Calculated properties

At the hybrid DFT (HSE06) level, NbTiMo2 (space group F-43m) shows an electronic DOS in a window of about ±0.2 eV centered on the Fermi energy of 0.917 states/eV per atom, an average v_F of 6.201 10⁵ m/s, an isotropic shear modulus μ (Hill approximation) of 50.80 GPa, a VRH-averaged elastic modulus E of 141.2 GPa, a stiffness matrix element C11 of 333.3 GPa and a stiffness matrix element C12 of 153.4 GPa.
At the rev-vdW-DF2 level, NTaTi3 (space group Pm-3m) shows an electronic DOS in a window of about ±0.2 eV centered on the Fermi energy of 0.581 states/eV per atom.
According to hybrid DFT (HSE06), YAgAu2 (space group I4/mmm) has an electronic DOS in a window of about ±0.2 eV centered on the Fermi energy of 0.440 states/eV per atom and an average v_F of 8.324 10⁵ m/s.
At the DFT (r2SCAN) level, MnSiZn (space group P4/nmm) (remark: not the ground state) shows an electronic DOS in a window of about ±0.2 eV centered on the Fermi energy of 0.462 states/eV per atom, a spin polarization near the Fermi level of -38.38 % and a largest single-site spin moment (m_max) of 2.414 Bohr magnetons.
At the rVV10 level, HfTiTe4 (space group P2/m) shows an electronic DOS in a window of about ±0.2 eV centered on the Fermi energy of 0.413 states/eV per atom, an isotropic shear modulus μ (Hill approximation) of 19.45 GPa, a VRH-averaged elastic modulus E of 48.46 GPa and a Poisson's ratio (Hill) of 0.246.
According to DFT-LDA, Cd2Ga2Sr (space group I4/mmm) has an electronic DOS in a window of about ±0.2 eV centered on the Fermi energy of 0.347 states/eV per atom.
At the r2SCAN+D3(BJ)-ATM+SOC level, Se4Sn2Te2Ti (space group C2/m) shows an electronic DOS in a window of about ±0.2 eV centered on the Fermi energy of 0.315 states/eV per atom.
At the r2SCAN+SOC level, AgNb8 (space group I4/mmm) ((001)-plane biaxial strain: -0.5%) shows an electronic DOS in a window of about ±0.2 eV centered on the Fermi energy of 0.927 states/eV per atom.
At the r2SCAN+SOC level, Fe3Ge (space group Pm-3m) (ε_[111] = -1%, uniaxial) shows an electronic DOS in a window of about ±0.2 eV centered on the Fermi energy of 0.385 states/eV per atom, a largest single-site spin moment (m_max) of 2.702 Bohr magnetons and a magnitude of the largest atomic orbital magnetic moment of 0.051 Bohr magnetons. In the lab, unstrained Fe3Ge (Pm-3m) shows an ordered moment of 2.2 μB (for Fe, magnetization and Mossbauer spectroscopy).
According to HSE12, AlAsGa4N4 (space group I-4m2) has an electronic DOS in a window of about ±0.2 eV centered on the Fermi energy of 0.035 states/eV per atom.
At the hybrid DFT (HSE06) level, ScSe (scandium monoselenide) (space group P6_3/mmc) (fixed ScTe cell) shows an electronic DOS in a window of about ±0.2 eV centered on the Fermi energy of 0.424 states/eV per atom and an average v_F of 4.954 10⁵ m/s.
According to DFT (r2SCAN), CNP2V4 (space group P-3m1) has an electronic DOS in a window of about ±0.2 eV centered on the Fermi energy of 0.571 states/eV per atom.